DFT results

Q: What does PET-MAD-S 1.6 (machine-learned potential) give for the (10$\bar{1}$0) facet of yttrium scandium nitride YSc$_{2}$N$_{3}$ in #164 (8.5 Å film)?
A: The surface formation energy is 3.1 J m-2.

Task: estimate the DFT (LDA) result for a sheet of ordered Zr$_{0.5}$Ti$_{0.5}$Se$_{1.5}$Te$_{0.5}$ in #6 (2 layers) (remark: doubtful).
Answer: electron work function 5.4 eV

Q: What does r²SCAN+rVV10 give for the hafnium cobalt nickel silicide HfCoNiSi$_{2}$ in #12?
A: The mean density of states in a window of roughly ±0.2 eV centred on E$_{F}$ is 0.619 states/eV per atom.

Task: estimate the WC result for Bi on the Cd site (Bi$_{\mathrm{Cd}}$) (site 2 of 2) in cadmium aluminum gallium sulfide CdAlGaS$_{4}$ in #3 (1 in 4) (remark: doubtful).
Answer: total spin magnetic moment of the cell 0.178 μB and highest spin magnetic moment among all atomic sites 0.095 μB

Q: What does DFT (LDA) give for a sheet of Sc$_{2}$Ge$_{2}$S$_{5}$ in #164 (1 layer)?
A: The cleaving energy is 0.2 J m-2.

Task: estimate the DFT-PBE result for P on the O site (P$_{\mathrm{O}}$) (next to 1 Ga and 3 In) in IGZO in #160 (1 in 16).
Answer: substitution energy E$_{sub}$ 6.1 eV

Q: What does PET-OMAD-S (machine-learned potential) give for intermetallic LaAg$_{2}$ in #227?
A: The volume per atom is 22 A^3/atom.

Q: What does DFT (LDA) give for a neutral vanadium antisite on the Mo site in MoVS$_{2}$Te$_{2}$ in #156 (24-atom cell, from the pure elements) (remark: doubtful: it includes the strain energy of another functional's geometry)?
A: The energy of formation is 0.0 eV.

Q: What does DFT-PBEsol give for a neutral Te vacancy (V$_{\mathrm{Te}}$) in manganese telluride in #164 (36-atom cell, Mn-rich)?
A: The energy of formation is 2.1 eV.

Task: estimate the PW91 result for β-silicon nitride in #176 (remark: doubtful: it includes the strain energy of another functional's geometry).
Answer: E$_{f}$ -1.1 eV per atom
Experimentally, it has a formation enthalpy of -828 kJ/mol (powder, 298.15 K, fluorine combustion calorimetry).

Task: estimate the DFT-PBEsol result for N substituting for O (next to 2 Si and 1 Ti) in TiSiO4 in P2/c (12.5% N).
Answer: length of lattice vector a 5.197 Å, b lattice parameter 5.202 Å, c-axis lattice parameter 5.171 Å, average nearest-neighbor distance at the 3-coordinate dopant site 1.892 Å and volume change per atom 1.482 %

Task: estimate the DFT-PBEsol result for a neutral Cd vacancy (V$_{\mathrm{Cd}}$) in ordered Mg$_{0.75}$Cd$_{0.25}$S in #160 (under -1.5% of biaxial strain in the (111) plane, 32-atom cell).
Answer: total spin magnetic moment of the cell 2 μB and highest spin magnetic moment among all atomic sites 0.244 μB

Task: estimate the vdW-DF-C09 result for Y on the La site (Y$_{\mathrm{La}}$) in intermetallic LaAu in #63 (1 in 12).
Answer: mean density of states in a window of roughly ±0.4 eV centred on E$_{F}$ 0.829 states/eV per atom

Q: What does DFT-PBE give for zinc silicon nitride in #160?
A: The calculated bandgap is 0.6 eV.

Q: What does HSEsol give for ordered HgSe$_{0.5}$Te$_{0.5}$ in #156?
A: The calculated bandgap is 0.0 eV.

Task: estimate the DFT-PBEsol result for the (11$\bar{2}$0) facet of lutetium disilicide in #191 (4.1 Å film).
Answer: electron work function 4.6 eV

Task: estimate the DFT-PBE result for CoNi3Si8 in C2/m.
Answer: length of lattice vector a 6.629 Å, b lattice parameter 3.827 Å and c-axis lattice parameter 12.69 Å

Task: estimate the MACE-MPA-0 (machine-learned potential) result for ScLaBiFeO$_{6}$ in #146 (remark: not the ground state).
Answer: bulk modulus B 111 GPa

Task: estimate the DFT-PBE result for the scandium titanium oxide Sc$_{2}$Ti$_{2}$O$_{7}$ in #12 (remark: doubtful: it includes the strain energy of another functional's geometry).
Answer: E$_{f}$ -3.3 eV per atom

Task: estimate the HSEsol result for the (110) facet of rock-salt aluminum nitride (5.7 Å film).
Answer: calculated bandgap 1.9 eV
In experiments on bulk AlN (2H, P63mc), the band gap is 6.2 eV (300 K).

Q: What does PET-OMat-S (machine-learned potential) give for the (001) surface of AgCu in P4/nmm (14.3 Å film)?
A: The surface formation energy is 0.9 J m-2.

Q: What does DFT-HSE06 give for the (100) facet of intermetallic RuAl$_{2}$ in #139 (15.6 Å film)?
A: The calculated bandgap is 0.0 eV.
In experiments on bulk RuAl2 (Fddd), the band gap is 0.3 eV (polycrystal, 95% dense, Arrhenius fit of resistivity above 500 K).

Task: estimate the DFT-PBEsol result for B on the C site (B$_{\mathrm{C}}$) (site 5 of 8) in 24R-silicon carbide in #160 (12.5% B).
Answer: length of lattice vector a 3.085 Å, c-axis lattice parameter 61.69 Å, average nearest-neighbor distance at the 4-coordinate dopant site 2.010 Å and volume change per atom 2.509 %

Task: estimate the DFT-PBEsol result for Cd$_{6}$Mg$_{5}$HgS$_{6}$Te$_{6}$ in #157.
Answer: harmonic average of the effective mass of holes over crystal directions 0.282 m_e and energy of mixing ΔE$_{mix}$ (reference states: CdHgSTe and CdMgSTe, both in space group P3m1) 16.26 meV/atom

Task: estimate the PBE+D3(BJ) result for In2Sb2S3Te3 in Cm (remark: doubtful: the gap is so narrow that the bands may be crossed or inverted).
Answer: calculated bandgap 0.1 eV

Q: What does MACE-MPA-0 (machine-learned potential) give for ordered In$_{0.8}$Ga$_{0.2}$P$_{0.6}$As$_{0.4}$ in #160 (remark: without LO-TO splitting)?
A: The highest-frequency Γ mode without LO–TO splitting is 329 cm-1.

Task: estimate the DFT (LDA) result for ordered Zr$_{0.5}$Ti$_{0.5}$Si in #11.
Answer: volume per atom 16 A^3/atom

Q: What does rSCAN give for Zr on the Nb site (Zr$_{\mathrm{Nb}}$) in A15 triniobium aluminide in #223 (16.7% Zr) (remark: doubtful: the average over energy may be far from the value at the Fermi level itself, and can even change the other way)?
A: The mean density of states in a window of roughly ±0.4 eV centred on E$_{F}$ is 1.232 states/eV per atom.

Q: What does DFT-r2SCAN give for the (010) facet of ordered Ta$_{0.5}$Nb$_{0.5}$As$_{0.5}$P$_{0.5}$ in #7 (14.5 Å film) (remark: doubtful: the gap is so narrow that the bands may be crossed or inverted)?
A: The calculated smallest valence-to-conduction band gap at the same k-point is 0.141 eV.

Q: What does PET-MAD-S 1.6 (machine-learned potential) give for the (100) facet of MnP-type platinum silicide (5.6 Å film)?
A: The surface formation energy is 1.5 J m-2.

Task: estimate the DFT-PBE result for a neutral Ge antisite on the Si site (Ge$_{\mathrm{Si}}$) (next to 5 Si and 5 W) in W$_{3}$Ge$_{2}$Si$_{4}$ in #42 (27-atom cell, from the pure elements) (remark: doubtful: it includes the strain energy of another functional's geometry).
Answer: energy of formation 0.8 eV

Q: What does B3LYP give for N on the O site (N$_{\mathrm{O}}$) (next to 1 Cd and 3 In) in ordered Cd$_{0.5}$Zn$_{0.5}$In$_{2}$O$_{4}$ in #216 (12.5% N)?
A: The calculated width of the largest electronic gap close to E$_{F}$ is 1.149 eV, the calculated HOMO-LUMO gap is 0.000 eV, the total spin magnetic moment of the cell is 1 μB and the highest spin magnetic moment among all atomic sites is 0.507 μB.